Within r2SCAN+rVV10, β-dipotassium ditelluride is found to have a computed energy band gap of 0.94 eV.
HgIBr (Cmc21) was studied in HSE, where its computed energy band gap equals 3.20 eV. Experimentally, HgIBr (alloy, Cmc21) has a band gap of 2.7 eV (approximate absorption edge from UV-vis diffuse reflectance).
KBaGaTe5 (I4/mcm) was studied in HSE, where its computed energy band gap equals 0.89 eV.
Within HSE, LiLuGe2O6 (P-31c) is found to have a computed energy band gap of 6.12 eV.
Within HSE, SD-Li2PO2N is found to have a computed energy band gap of 7.57 eV.
tetragonal Ni2AuAl (No. 123) was studied in r²SCAN, where its computed energy band gap equals 0.00 eV.
Within r²SCAN, CaRe2O7 (Cmc21) is found to have a computed energy band gap of 0.15 eV.
Within HSE, rhombohedral ScAlSe3 (No. 160) is found to have a computed energy band gap of 2.16 eV.
Within HSEsol, cubic RbAg4Br5 (No. 216) is found to have a computed energy band gap of 2.18 eV.
Within r²SCAN, Ba2Hg3O4I2 (C2/m) is found to have a computed energy band gap of 2.19 eV.
YAgO2 (P63/mmc) was studied in HSE, where its computed energy band gap equals 3.85 eV.
LiRhTiO4 (Imma) (start: r²SCAN) was studied in GW (G0W0 from r2SCAN), where its computed energy band gap equals 2.56 eV.
triclinic SCl3 (No. 2) was studied in r2SCAN+D4, where its computed energy band gap equals 1.70 eV.
rhombohedral CaGa2As2 (No. 166) was studied in HSE, where its computed energy band gap equals 0.40 eV.
Li2SiF6 (P-31m) was studied in HSE, where its computed energy band gap equals 11.08 eV.
orthorhombic AgFeOF2 (No. 22) was studied in r2SCAN+U, where its computed energy band gap equals 1.00 eV.